Computed values

In experiments on unstrained Si3N4 (P63/m), the volume is 10.40 Å³/atom (295 K, diffraction). cubic silicon nitride (under uniaxial strain of +3% in the [111] direction) was studied in GFN1-xTB (tight binding), where its volume equals 9.2 Å³ per atom. Within SevenNet-0+D3(BJ) (machine-learned potential), Ba2ZnF6 (P-3m1) is found to have a volume of 15.0 Å³ per atom. As measured, unstrained TiN (Fm-3m) has a volume of 9.51 Å³/atom (diffraction). Within MACE-MPA-0 (machine-learned potential), titanium nitride (TiN) (biaxial ε$_∥$ = -2.4%, (111) plane) is found to have a volume of 9.2 Å³ per atom. Sn2CSi5 (P-42m) was studied in SevenNet-0 (machine-learned potential), where its volume equals 20.1 Å³ per atom. TiSiO4 (F-43m) (+3% biaxial strain in the (001) plane) was studied in WC, where its volume equals 21.0 Å³ per atom. Within r2SCAN, CaAg$_2$Si$_2$ (No. 139) is found to have a volume of 19.1 Å³ per atom. Within HSE06, MoIn$_2$SbO$_8$ (No. 65) (remark: not the ground state) is found to have a volume of 12.1 Å³ per atom. Cr$_7$Ge (No. 200) (biaxial ε$_∥$ = +1%, (001) plane) was studied in optB86b-vdW, where its volume equals 11.8 Å³ per atom. Zn2LaCu (F-43m) was studied in r2SCAN, where its volume equals 19.3 Å³ per atom. Within AM05, BiTeF (No. 186) is found to have a volume of 27.7 Å³ per atom. CuHfN$_2$ (No. 156) was studied in LDA, where its volume equals 11.2 Å³ per atom. Within MACE-MPA-0 (machine-learned potential), ZrNbGaC (P63mc) is found to have a volume of 15.9 Å³ per atom. Experimentally, Li2TiF6 (P42/mnm) has a volume of 10.64 Å³/atom (diffraction). lithium hexafluorotitanate (Li$_2$TiF$_6$) (No. 162) was studied in mBEEF, where its volume equals 10.0 Å³ per atom. Experiment gives NbAs (I41md) a volume of 17.39 Å³/atom (diffraction). niobium arsenide (NbAs) (No. 160) was studied in LAK, where its volume equals 18.6 Å³ per atom. Within Stillinger-Weber (force field), Hg$_5$S$_3$SeTe (No. 160) is found to have a volume of 27.2 Å³ per atom. Within PET-MAD-S 1.6+D3(BJ) (machine-learned potential), ZnPS3 (C2/m) is found to have a volume of 19.6 Å³ per atom. BaPb$_2$ (No. 164) was studied in HSE06, where its volume equals 37.9 Å³ per atom. Measurements on TaGe2 (P6222) at ambient pressure find a volume of 15.79 Å³/atom (diffraction). CrSi2-type tantalum digermanide (at p = 5 GPa) was studied in r2SCAN+SOC, where its volume equals 15.6 Å³ per atom. When unstrained Ba3Lu4O9 (R3) is measured, the volume is 16.24 Å³/atom (diffraction). Within MACE-MPA-0 (machine-learned potential), Ba$_3$Lu$_4$O$_9$ (No. 146) (biaxial ε$_∥$ = +2.4%, (10$\bar{1}$0) plane) is found to have a volume of 16.9 Å³ per atom. LaFe$_2$C$_2$ (No. 139) was studied in MS1, where its volume equals 12.2 Å³ per atom. Within PBEsol, spinel copper(II) gallate (No. 227) is found to have a volume of 10.3 Å³ per atom. In the lab, NaAuTe (P63/mmc) shows a volume of 25.54 Å³/atom (diffraction). NaAuTe (No. 216) was studied in PBEsol, where its volume equals 25.2 Å³ per atom. Sn2Ge3C (Cm) was studied in HSE12s, where its volume equals 21.9 Å³ per atom. Within HSE06, Co2HfGa (P4/mmm) is found to have a volume of 13.4 Å³ per atom. Within PBEsol, Li$_2$HgSiS$_2$Se$_2$ (No. 5) is found to have a volume of 21.8 Å³ per atom. VMo (No. 65) was studied in r2SCAN, where its volume equals 14.4 Å³ per atom. BaCdAu$_2$Zn (No. 22) was studied in MACE-MPA-0 (machine-learned potential), where its volume equals 25.2 Å³ per atom. Within PBEsol, TaRh$_2$Al (No. 123) is found to have a volume of 14.2 Å³ per atom. Within PBEsol, Sr$_3$Ca$_5$N$_4$F$_4$ (No. 8) is found to have a volume of 16.5 Å³ per atom. Measurements on TiIr3 (Pm-3m) find a volume of 14.21 Å³/atom (diffraction). Within r2SCAN, L12 TiIr3 (Pm-3m) is found to have a volume of 14.3 Å³ per atom. Within r2SCAN, GaAlBP3 (P3m1) is found to have a volume of 17.5 Å³ per atom. GaAsSSe$_3$ (No. 1) was studied in LDA (remark: doubtful: it relaxed to a cell whose proportions differ from the given one's by over 8%), where its volume equals 23.9 Å³ per atom.